First-principles data

## MnV2O6 in P21/c
r2SCAN+U results
magnetic moment: 0.56 μ_B/atom

## H3Cl3O2 in Cm, #8
rev-vdW-DF2 results
calculated density: 1.47 g/cm3
signed distance to the hull of all other phases (positive above): 102 meV atom⁻¹

## La7Rh3 in P63mc, #186
r2SCAN meta-GGA results
average volume per atom: 29.4 Å³/atom

## SrMgCu in Pnma, #62
r2SCAN meta-GGA results
central 80% width of the occupied Cu d PDOS: 0.36 eV

## NaB3O5 in Cc, #9
GGA-PBE results
average volume per atom: 13.3 Å³/atom
observed: NaB3O5 (P21/c): volume 11.12 Å³/atom (diffraction)

## CsCrCl3 in I4/mmm
r2SCAN meta-GGA results
magnetic moment: 0.00 μ_B/atom

## BeMn2S4 in Fd-3m, #227
r2SCAN meta-GGA results
ΔE_f: -0.93 eV per atom

## BaTiO3 in Cmc21, #36, compare: structure
DFT-LDA results
DFT-LDA atomic volume: 12.96 Å³/atom
formation energy in the local density approximation: -3.457 eV per atom
observed: BaTiO3 (P4mm): formation enthalpy -397.6 kcal/mol (298 K); BaTiO3 (R3m): volume 12.84 Å³/atom (diffraction)

## HfNF in P4/nmm, #129
r2SCAN meta-GGA results
average volume per atom: 10.1 Å³/atom

## C5H11N in P21/c, #14
r2SCAN+rVV10 results
calculated density: 1.12 g/cm3
signed distance to the hull of all other phases (positive above): 78 meV atom⁻¹
E_coh: 4.22 eV per atom

## YZrSn in Pnma, #62
r2SCAN meta-GGA results
bulk modulus B_0: 79 GPa

## ordered Sr1.5Ca1.5P2 in P3m1, #156, gap: HSE06, wavelength: 589, thickness: 500
r2SCAN with independent particles and HSE06's gap results
high-frequency dielectric constant ε_∞ in the independent-particle approximation: 6.07

## Tl2Fe3O3(AsO4)2 in C2
r2SCAN meta-GGA results
remark: the magnetic order is undecided
largest atomic magnetic moment: 3.68 μ_B
magnetic polarization J: 0.00 T
energy gain of the FM state over the most stable alternative spin configuration: -244.3 meV per magnetic atom

## cubic Hf3N4
r2SCAN+rVV10 results
magnetic moment: 0.00 μ_B/atom

## MnScO3 in P21/c, #14
GGA-PBE results
magnetic moment: 0.00 μ_B/atom

## Cs2As4O7 in C2, #5
r2SCAN meta-GGA results
calculated density: 4.06 g/cm3
signed distance to the hull of all other phases (positive above): 41 meV atom⁻¹